| crystal | space group | system | experimental value | theory | remark | result |
|---|---|---|---|---|---|---|
| diamond cubic elemental silicon | Fd3̄m, no. 227 | - | bulk modulus = 97.8 GPa (single crystal, 293 K, from single-crystal elastic constants) | GFN1-xTB (tight binding) | - | bulk modulus 84 GPa |
| AuNiPdIn | P3m1, no. 156 | - | - | WC | - | calculated band gap 0.00 eV |
| molybdenum(IV) selenide (MoSe₂) | - | 2D sheet, bilayer, one layer rotated by 180°, Se directly above Se | - | DFT-r2SCAN | - | ionization potential 5.51 eV |
| Sn2SiGe | P2/m | 1 + 1 superlattice | - | DFT-PBE | - | density of states within about 0.4 eV of the Fermi level 0.216 states/eV per atom |
| Na₂Ag₂TeSe | P4/nmm, no. 129 | SL with (m, n) = (2, 2) | - | SevenNet-0 (machine-learned potential) | - | bulk modulus 29 GPa |
| Sr2ZrTiO6 | P4/mmm | 1 + 1 superlattice | - | DFT-PBEsol | - | density 5.240 g/cm³; mean distance to the nearest neighbour 2.132 Å; lattice constant a 4.032 Å; lattice constant c 7.997 Å; mean distance from Ti to its 6 nearest neighbours 1.979 Å; mean distance from Zr to its 6 nearest neighbours 2.042 Å |
| AgPd | P3m1, no. 156 | SL with (m, n) = (4, 4) | - | DFT (LDA) | doubtful | density of states within about 0.4 eV of the Fermi level 0.888 states/eV per atom |
| In₄AlGaSb₆ | P3m1, no. 156 | SL with (m, n) = (2, 2) | - | revPBE | doubtful: it includes the strain energy of another functional's geometry | energy of formation -0.15 eV per atom |
| AlGaPAs | Pmm2, no. 25 | SL with (m, n) = (3, 3) | - | HSE06@PBE | - | calculated band gap 1.83 eV |
| In2S3 | - | sheet, two layers, parallel, S over a deeper S | - | HSEsol | - | calculated smallest direct gap 1.842 eV |
| A15 Nb₃Ga | Pm3̄n, no. 223 | - | - | BLYP | - | density of states within about 0.4 eV of the Fermi level 1.265 states/eV per atom |
| Mo₆SiGe | Pm3̄, no. 200 | SL with (m, n) = (1, 1) | - | DFT-PBEsol | doubtful: it includes the strain energy of another functional's geometry | energy of formation -0.29 eV per atom |
| Ga₂SbAs | P4̄m2, no. 115 | SL with (m, n) = (3, 3) | - | PET-OMAD-S (machine-learned potential) | - | elastic Debye temperature 265.9 K |
| zirconium(I) chloride (ZrCl) | - | 2D sheet, two monolayers in the same orientation, chlorine above zirconium | - | DFT-PBEsol | doubtful | density of states within about 0.2 eV of the Fermi level 0.250 states/eV per atom |
| lead monoselenide (PbSe) | - | 2D sheet, untwisted bilayer, Pb facing a hollow of the other layer | - | rev-vdW-DF2 | doubtful | electron affinity 6.02 eV |
| Zn₂SeS | P3m1, no. 156 | SL with (m, n) = (4, 4) | - | HSE06@PBE | - | calculated band gap 2.48 eV |
| FePt2Ni | Pmmm | - | - | DFT-PBEsol | - | net moment 1.02 μB per atom |
| V₂CAs MAX phase | - | - | - | DFT-PBEsol | - | energy of formation -0.63 eV per atom |
| Hf2Ti2CN | I-4m2 | 1 + 1 superlattice | - | DFT (LDA) | - | volume 13.9 Å³ per atom |
| In2NaLiO2 | P4/mmm | 2 + 2 superlattice | - | MACE-MPA-0 (machine-learned potential) | - | volume 15.4 Å³ per atom |
| GeSSe | P3m1, no. 156 | - | - | PBEsol+D3(BJ) | - | energy of formation -0.28 eV per atom |
| MnCdAsI | P3m1, no. 156 | - | - | DFT-PBE | - | density of states within about 0.4 eV of the Fermi level 0.455 states/eV per atom; spin polarisation near the Fermi level -18.54 %; largest spin moment on one atom 3.921 μB |
| EuTl₂ | P6₃/mmc, no. 194 | - | - | DFT-PBEsol | - | largest spin moment on one atom 6.617 μB |
| CaC2-type barium dioxide | - | - | a = 5.384 Å (CaC2 type, larger face-centred tetragonal cell), density = 5.43 g/cm³ (tetragonal) | DFT-r2SCAN | - | lattice constant a 3.810 Å; lattice constant c 6.858 Å; density 5.648 g/cm³; mean distance to the nearest neighbour 1.883 Å; mean distance from Ba to its 10 nearest neighbours 2.773 Å |
| wurtzite zinc telluride | - | - | a = 4.27, c = 6.99 Å (diffraction); ZnTe (cubic, F-43m): density = 5.636 g/cm³ (single crystal, 298 K) | DFT-PBE | - | lattice constant a 4.360 Å; lattice constant c 7.175 Å; density 5.426 g/cm³; mean distance to the nearest neighbour 2.675 Å; mean distance from Zn to its 4 nearest neighbours 2.677 Å |
| ZrTaW | Imma | - | - | DFT-PBE | - | density of states within about 0.4 eV of the Fermi level 0.723 states/eV per atom |
| SnPbSSe | P3m1, no. 156 | SL with (m, n) = (2, 2) | - | DFT-PBEsol | - | energy of formation -0.43 eV per atom |
| HfScV₂Al₄Sb₄ | C222, no. 21 | SL with (m, n) = (1, 1) | - | DFT-PBE | - | energy of formation -0.16 eV per atom |
| GaS | - | sheet, two layers, turned 180°, S over Ga | - | revPBE+D3(BJ) | - | ionization potential 5.74 eV |
| ScNbRuFe | P4mm | - | - | DFT-PBEsol | - | energy of formation -0.33 eV per atom |
| MgCdSeS | Pc, no. 7 | SL with (m, n) = (2, 2) | - | DFT-PBEsol | - | mean electron mass 0.17 electron masses |
| TaWMo₂As₄ | Pmm2, no. 25 | - | - | SevenNet-l3i5 (machine-learned potential) | - | bulk modulus 131 GPa |